First-principles data

ScP, film with its surfaces parallel to the (001) planes, approximately 11 Å thick, with Y on the outermost Sc sites by LDA → workfunction 4.17 eV
LaYO3 (P21/m), (010) surface, 5.6 Å film by WC → calculated minimum direct band gap 3.208 eV
orthorhombic SnSe (Pnma), freestanding sheet, 3 monolayers by HSEsol → VBM depth below vacuum 4.74 eV [experimental value: SnSe (orthorhombic (GeS-type, Pnma)): ionisation energy 4.92 eV ((100) face, XPS secondary cut-off)]
RhSi (010) surface (P2₁/c), 9.2 Å slab by LDA → workfunction 4.83 eV
LiScBiNbO₆ (Pm) by GGA-PBEsol → atomic volume 13.3 Å3/atom
zincblende SnGe by PET-MAD-S 1.6 (machine-learned potential) → atomic volume 29.1 Å3/atom
TiSnS₃Se (P3m1), Sᵢ×, 24-atom supercell by HSE (remark: doubtful) → total spin magnetic moment of the cell 0.500 μB, largest on-site spin moment 0.251 μB
NbMo₅ (010) surface (Cmmm), 4.5 Å slab by GGA-PBE (remark: doubtful: it includes the strain energy of another functional's geometry) → surface energy γ 2.63 J/m²
Sn₂SiGe₃ (Cm) by PET-OMat-S (machine-learned potential) → shear modulus (VRH average) 34.07 GPa, Hill Young's modulus EH 83.56 GPa, Poisson's ratio (Voigt–Reuss–Hill average) 0.226, theoretical Vickers hardness (Hv, empirical model) 5.145 GPa, polycrystalline longitudinal sound velocity 4.418 km s⁻¹, S-wave velocity of the polycrystalline material 2.628 km s⁻¹
CdSnI₃Br (Cm), freestanding sheet, 1 layer thick by PBE0@PBE → calculated Eg 3.27 eV
Cs₂CdF₄ (I4/mmm) by GGA-PBE → crystallographic density Dx 4.825 g/cc, average nearest-neighbor distance 2.479 Å, lattice parameter a 4.583 Å, unit-cell edge length c 14.88 Å, mean F NN distance 2.269 Å
WIr2 (Fd-3m) by rVV10 → electronic DOS in a window of about ±0.4 eV centered on the Fermi energy 1.131 states/eV per atom
HfTiTa₂Si₈ (Pm), V_Ta× (site 1 of 2), 24-atom supercell by r²SCAN → mean outward displacement of first-shell atoms from the defect site -0.094 Å, maximum host-atom displacement Δr_max 0.133 Å
V₂MoWO₈ (P1) by MACE-MPA-0 (machine-learned potential) → shear modulus (VRH average) 72.72 GPa, Hill Young's modulus EH 192.9 GPa, maximum zone-centre vibrational frequency of the computational cell 689.9 cm⁻¹, Poisson's ratio (Voigt–Reuss–Hill average) 0.327, polycrystalline longitudinal sound velocity 6.569 km s⁻¹, S-wave velocity of the polycrystalline material 3.334 km s⁻¹
InAl₃N₄ (112̄0) surface (P3m1), 4.8 Å slab by GGA-PBEsol → surface energy γ 1.96 J/m²
CoPdGe₂ (100) surface (Pmn2₁), 10.2 Å slab by revPBE → workfunction 4.38 eV
CoAl2 (P2/m), (001) surface, 12.7 Å film by LDA → electronic DOS in a window of about ±0.2 eV centered on the Fermi energy 0.600 states/eV per atom
ZrTi₂O (100) surface (Cmmm), 7.0 Å slab by GGA-PBE → average nearest-neighbor distance 2.144 Å, slab thickness d between the centres of the outermost atoms 4.932 Å, shortest interatomic contact 2.069 Å
Zn2SSe (R3m), (11-20) surface, 7.8 Å film by HSE → VBM depth below vacuum 6.52 eV
TaNbAsP (Imm2) by GGA-PBEsol → lattice parameter a 3.359 Å, lattice parameter b 3.389 Å, unit-cell edge length c 11.46 Å
SnSSe (Cm), freestanding sheet, 2 monolayers by PBE+rVV10L (remark: doubtful) → VBM depth below vacuum 6.17 eV
Cs₂IBr (P4/mmm), Te_Br, site fraction 1/8 by LDA → calculated width of the largest electronic gap close to EF 2.733 eV, calculated HOMO-LUMO energy gap ΔEHL 0.000 eV
CaF2 (Fm-3m) by AM05 → atomic volume 13.5 Å3/atom [experimental value: volume 13.58 Å³/atom (diffraction)]
In₅GaAl₃Sb₃As₆ (P31m) by r²SCAN (remark: doubtful: it includes the strain energy of another functional's geometry) → enthalpy of mixing ΔH_mix from the P3m1 end members Ga₂AlSbAs₂ and In₂AlSbAs₂ -5.064 meV/atom